Simulation summary

Q: What does SevenNet-0 (machine-learned potential) give for AgNb2C in R-3m?
A: The incompressibility is 130 GPa.

Task: estimate the vdW-DF-C09 result for GaZnRhIr in F-43m.
Answer: electronic density of states near the Fermi level (within about 0.2 eV) 0.251 states/eV per atom and average Fermi velocity 8.934 10⁵ m/s

Task: estimate the SevenNet-0 (machine-learned potential) result for BiY2O2 in I4/mmm.
Answer: ΔEf -2.71 eV atom⁻¹

Q: What does r²SCAN give for VHfN2 in Pmmn (in the HfTiN2 lattice)?
A: The average nearest-neighbour interatomic distance is 2.117 Å and the average distance from the V site to its 6 nearest neighbors is 2.195 Å.

Q: What does PET-MAD-S 1.6 (machine-learned potential) give for GaB2P3 in P3m1?
A: The elastic stiffness constant C44 is 90.44 GPa, the Poisson's ratio (Voigt–Reuss–Hill average) is 0.194, the empirically predicted hardness HV is 14.67 GPa, the longitudinal acoustic velocity (polycrystalline average) is 8.457 km s⁻¹, the transverse elastic wave velocity in the polycrystal is 5.210 km s⁻¹ and the elastic Debye temperature θD is 705.9 K.

When unstrained LiH (Fm-3m) is measured, the highest zone-centre phonon is 592 cm⁻¹ (zone-centre TO phonon).
Task: estimate the r2SCAN+D4 result for LiH in R3m (-4.5% biaxial strain in the (0001) plane) (remark: without LO-TO splitting).
Answer: highest-frequency Γ mode without LO–TO splitting 1242 cm-1

Task: estimate the BEEF-vdW result for Bi4Zr4Ag3Zn in I4mm.
Answer: ΔEf -0.16 eV atom⁻¹

Q: What does GGA-PBEsol give for PdZrTiHf in P4mm (remark: doubtful)?
A: The Drude ħω_p (c-axis component) is 3.469 eV and the ρλ figure of merit for c-axis transport is 14.24 10⁻¹⁶ Ω m².

Q: What does WC give for BaCF in C2/m ((001)-plane biaxial strain: +2.4%, cell clamped out of plane)?
A: The computed lowest direct band-gap energy E_dir is 3.412 eV.

Task: estimate the GGA-PBEsol result for ScCsTe2 in R-3m.
Answer: electron band mass 0.49 m_0

Task: estimate the r²SCAN result for Si7C in Amm2.
Answer: V/N 17.5 Å^3/atom

Task: estimate the r²SCAN result for CaBaH2N2 in I4_1md.
Answer: highest phonon frequency at q = 0 for the cell used in the calculation 3343 cm-1